First-principles data

ordered WVSe0.5Te3.5 in Pm, lattice parameters set to W2Mo2SeTe7 values; optB88-vdW; density of states within about 0.4 eV of the Fermi level 0.553 states/eV per atom
L12 MnZn3, lattice parameters set to TiZn3 values; DFT (LDA); theoretical band gap 0.00 eV
calcium cyanamide in R-3m; DFT (LDA); volume 13.8 Å³/atom; vs experimental value: volume = 14.54 Å³/atom (diffraction)
VOBrI, freestanding sheet, lattice parameters set to NbOBrI values; DFT-PBEsol; net magnetic moment 0.25 μB/atom
BaTi2FeF11 in I4/m; DFT-r2SCAN; largest spin moment on one atom 3.720 μB
ordered Mg0.375Zn0.625O in P3m1, P3m1 ordering, 38% unlike pairs; DFT-r2SCAN (remark: doubtful: it includes the strain energy of another functional's geometry); energy relative to the P3m1 order with 25% unlike pairs -1.705 meV/atom
ordered Mg0.8Zn0.2O in R-3m; SevenNet-l3i5+D3(BJ) (machine-learned potential); elastic constant C44 84.36 GPa; Poisson's ratio (Hill average) 0.244; longitudinal speed of sound in a polycrystal 8.103 km/s; transverse speed of sound in a polycrystal 4.716 km/s; elastic Debye temperature 737.1 K
ordered Hg0.5Zn0.5S0.5Te0.5 in R3m, under 4 GPa; revPBE+D3(BJ) (remark: without LO-TO splitting); highest zone-center phonon frequency 336 cm-1
Au4AgPdSn2 in R3m; DFT-PBEsol; volume 18.0 Å³/atom
MnCo in Pm-3m, -3% isotropic strain within the (111) plane; DFT-PBEsol; net magnetic moment 1.98 μB/atom
WVS3Te in Pmn21; PBE+D3(BJ) (remark: doubtful); density of states within about 0.4 eV of the Fermi level 0.487 states/eV per atom
Sb3Ga3N4As2 in P3m1; DFT-r2SCAN (remark: doubtful: it includes the strain energy of another functional's geometry); formation energy 0.31 eV/atom
nickel(II) sulfide in Fm-3m; DFT-PBE; elastic constant C44 33.58 GPa; Poisson's ratio (Hill average) 0.327; longitudinal speed of sound in a polycrystal 5.969 km/s; transverse speed of sound in a polycrystal 3.025 km/s; elastic Debye temperature 426.0 K; vs experimental value: NiS (P63/mmc): Debye temperature = 373 K (calorimetric, low-temperature heat capacity)
Zr4CoAg in I422; DFT-PBE; density of states within about 0.2 eV of the Fermi level 1.302 states/eV per atom
GaAlNSb in R3m; DFT-PBE; volume 19.7 Å³/atom
AuInSn2 in P4mm, +1.5% biaxial strain in the (001) plane; PET-OMAD-S (machine-learned potential); volume 23.4 Å³/atom
Cd3Zn3S5Se in P3m1, [11-20] axis strained by +3%, remaining dimensions unchanged; DFT-PBEsol; hole mass (harmonic mean over directions) 0.333 m_e; energy relative to the unstrained cell 5.183 meV/atom; uniaxial stress, positive in tension 2.691 GPa
ordered GeS0.25Se0.25Te0.5 in Pm; optB88-vdW (remark: without LO-TO splitting); highest zone-center phonon frequency 277 cm-1
NbVO4 in I41md, uniaxially strained by -3% along [001]; PET-OMat-S (machine-learned potential); volume 11.5 Å³/atom
ordered In0.25Ga0.75Se0.75S0.25 in P3m1; DFT (LDA) (remark: doubtful: it includes the strain energy of another functional's geometry); formation energy -0.54 eV/atom
chromium niobate in Cmmm; PW91; density of states within about 0.2 eV of the Fermi level 0.175 states/eV per atom; spin polarisation near the Fermi level 85.26 %; largest spin moment on one atom 2.576 μB
Fe2Pd in P-3m1, lattice parameters set to Fe2Ni values; DFT-PBEsol; density of states within about 0.2 eV of the Fermi level 1.311 states/eV per atom; mean Fermi velocity 3.310 10⁵ m/s; spin polarisation near the Fermi level 19.65 %; largest spin moment on one atom 0.560 μB
SrB6 in Pm-3m; DFT-PBEsol; lowest optical phonon at the zone centre (negative if imaginary) 160.1 cm⁻¹
MoCrO6 in Amm2, +1.5% isotropic strain within the (001) plane; BLYP; theoretical smallest direct gap 2.029 eV